First-principles data

## TiMoRu2 (P4/mmm, #123)
WC results
density of states N(E) averaged over approximately EF ± 0.2 eV: 0.759 states/eV per atom
average vF: 4.343 10⁵ m/s

## InI3, freestanding sheet
rSCAN results
E_vac − E_CBM: 4.5 eV

## Ba3Ti2SnO9 (Cmmm, #65), -2.4% [100] uniaxial strain
GGA-PBE results
remark: doubtful
conduction-band effective mass: 1.45 mₑ

## MnCoB3 (Cmcm, #63)
GGA-PBE results
enthalpy of formation: -0.3 eV atom⁻¹

## β-Si3N4 (P63/m), +0.8% biaxial strain in the (11-20) plane
GGA-PBEsol results
lattice parameter a: 7.659 Å
c-axis lattice parameter: 2.934 Å
mass per unit volume: 3.148 g/cm³
mean nearest-neighbour (NN) spacing: 1.740 Å
d_min(N–first shell): 1.735 Å
longest N bond length in the first coordination shell: 1.750 Å
experimental value: unstrained Si3N4 (β, P63/m): a = 7.608, c = 2.911 Å, density 3.1 g/cm³ (ceramic, hot-pressed)

## In2AlP3 (I-4m2, #119)
PET-MAD-S 1.6 (machine-learned potential) results
enthalpy of formation: -0.5 eV atom⁻¹

## PdTe2 (P-3m1, #164), under an applied pressure of 2 GPa
PET-MAD-S 1.6 (machine-learned potential) results
remark: without LO-TO splitting
highest optical phonon frequency at Γ: 181 cm-1

## AlTaO4 (I41/amd, #141)
GGA-PBEsol results
bulk modulus B0: 257 GPa

## NiPt (R-3m, #166)
GGA-PBEsol results
mass per unit volume: 16.21 g/cm³
mean nearest-neighbour (NN) spacing: 2.603 Å
lattice parameter a: 2.677 Å
c-axis lattice parameter: 12.56 Å
average Pt-site bond length (12 nearest neighbors): 2.640 Å

## rutile TiO2 (P42/mnm, #136), biaxially strained by -3% in the (100) plane
rigid-ion Morse (force field) results
remark: without LO-TO splitting
highest optical phonon frequency at Γ: 918 cm-1
experimental value: unstrained TiO2 (rutile, P42/mnm): highest zone-centre phonon 826 cm⁻¹ (Raman)

## CuAl2CGe (P3m1, #156)
PET-OMAD-S (machine-learned potential) results
volume: 15 Å^3/atom

## SnGeTe2 (P4/mmm, #123)
r²SCAN results
lattice parameter a: 4.371 Å
c-axis lattice parameter: 6.181 Å
mass per unit volume: 6.278 g/cm³
mean nearest-neighbour (NN) spacing: 3.090 Å

## HfO2 (P42/nmc, #137), ε_biax = -3% in the (001) plane, all other strains zero
GGA-PBEsol results
⟨σ∥⟩ (tension positive): -22.25 GPa

## Co2CuPtAl4 (P1, #1), -0.8% [001] uniaxial strain
GGA-PBEsol results
density of states N(E) averaged over approximately EF ± 0.2 eV: 0.685 states/eV per atom
energy relative to the unstrained structure: 0.488 meV/atom
uniaxial stress (tension positive): -1.563 GPa

## CaMgTe2 (P3m1, #156), biaxially strained by +2.4% in the (0001) plane
GGA-PBEsol results
volume: 39 Å^3/atom

## SiTa (I-4m2, #119)
GGA-PBE results
density of states N(E) averaged over approximately EF ± 0.2 eV: 0.522 states/eV per atom
average vF: 6.412 10⁵ m/s

## SnSiO4 (Pmn21, #31), biaxially strained by -1% in the (001) plane
GGA-PBE results
volume: 10 Å^3/atom

## InAlN2 (P3m1)
SevenNet-0 (machine-learned potential) results
enthalpy of formation: -0.6 eV atom⁻¹

## La2ScAlO6 (P4/mmm), at 1.5 GPa
SevenNet-0 (machine-learned potential) results
volume: 12 Å^3/atom

## TiIn (P4/mmm, #123), +0.75% [100] uniaxial strain
SevenNet-0 (machine-learned potential) results
volume: 19 Å^3/atom

## NiAl2 (C2/m, #12)
GGA-PBEsol results
d_min(Ni–first shell): 2.464 Å
longest Ni bond length in the first coordination shell: 2.843 Å

## PbFCl-type PbFBr, constrained to the PbFCl lattice
WC results
conduction-band effective mass: 0.37 mₑ

## Mo4NiP (P4/mcc, #124)
GGA-PBE results
lattice parameter a: 5.839 Å
c-axis lattice parameter: 4.968 Å

## HfSc3N4 (Pm-3m, #221), +1.5% [001] uniaxial strain
revPBE results
density of states N(E) averaged over approximately EF ± 0.2 eV: 0.151 states/eV per atom
energy relative to the unstrained structure: 2.725 meV/atom
uniaxial stress (tension positive): 4.806 GPa